DFT results

When CuAl2AsSe2 in I-4m2 is calculated with M05-2X, the calculated E_g^dir is 4.442 eV.

When YScIn2N4 in R-3m (pressurized to 15 GPa) is calculated with evGW0@r2SCAN, the calculated E_g^dir is 3.372 eV.

When Cu2TlAlS3Se in P1 is calculated with PBEsol0+SOC, the calculated E_g^dir is 1.904 eV.

We ran HSE06 on ZnAl2SeS3 in Cm and found that its calculated E_g^dir is 3.671 eV.

We ran HSE06 on BeNa2I3Br in Cm (on the lattice of BeAg2I3Br) and found that its calculated E_g^dir is 4.846 eV.

When In2AlGaSe6 in P1 (pressurized to 6 GPa) is calculated with r2SCANh, the calculated E_g^dir is 2.105 eV.

When Mg2CdO3 in P42/mmc (fixed Mg2ZnO3 cell) is calculated with HSE06, the calculated E_g^dir is 2.929 eV.

When IrSnTe in P21/c is calculated with HSE12, the calculated E_g^dir is 1.023 eV.

We ran r2SCAN on InB4NAs4 in R3m and found that its calculated E_g^dir is 0.434 eV.

When LiNbO3 in P4mm is calculated with sX-LDA, the calculated E_g^dir is 4.059 eV. Experimentally, LiNbO3 (R3c) has a smallest direct gap of 3.9 eV (single crystal, 298 K, direct transition).

When In2GaAl3As6 in C222 is calculated with GW (G₀W₀@r2SCAN), the calculated E_g^dir is 1.763 eV.

We ran DD-r2SCANH on LaNbO4 in P2/c and found that its calculated E_g^dir is 6.032 eV. When LaNbO4 (C2/c) is measured, the optical gap is 4.35 eV (from a fit that allows for excitons, at an unstated temperature, by diffuse reflectance, on a powder).

When LiCdPTe4 in I-4 (-0.8% uniaxial strain along [110]) is calculated with HSE06, the calculated E_g^dir is 1.898 eV, the strain-induced change in total energy is 0.105 meV per atom and the applied uniaxial stress (σ > 0 for tension) is -0.128 GPa.

When Cd3Mg3S5Te in P3m1 is calculated with revPBE0, the calculated E_g^dir is 1.780 eV.

We ran PBEsol0 on AgAl3As2Se2 in P-4m2 and found that its calculated E_g^dir is 2.628 eV.

We ran r2SCAN+rVV10 on Ca2Au2SeTeF2 in P4mm and found that its calculated E_g^dir is 0.713 eV.

We ran r2SCAN on K3Ta2PO9 in P-3m1 and found that its calculated E_g^dir is 3.072 eV.

We ran r2SCAN+D4 on Ga3AlPSb3 in Cm and found that its calculated E_g^dir is 0.447 eV.

When In4GaAs4Sb in I-4m2 (under biaxial strain of -0.75% in the (001) plane) is calculated with HSE06, the calculated E_g^dir is 0.231 eV, the strain-induced change in total energy is 0.855 meV per atom and the ⟨σ_∥⟩ (tension positive) is -0.643 GPa.

When Y2ScInN4 in P4/mmm is calculated with M06-2X (remark: doubtful), the calculated E_g^dir is 4.162 eV.

We ran HSE06+D3 on MgSc2Se4 in R-3m and found that its calculated E_g^dir is 2.790 eV. In the lab, MgSc2Se4 (Fd-3m) shows a band gap of 2.3 eV (powder, optical absorption).

When SnPtS2TeSe in C2/m is calculated with N12-SX, the calculated E_g^dir is 1.383 eV.

When AgGaSe2 in P-4m2 is calculated with GW (G₀W₀@r2SCAN), the calculated E_g^dir is 0.851 eV. In experiments on AgGaSe2 (chalcopyrite, I-42d), the band gap is 1.8 eV (298 K, direct).

We ran optB88-vdW on BaAlSiN3 in P21 and found that its calculated E_g^dir is 3.295 eV.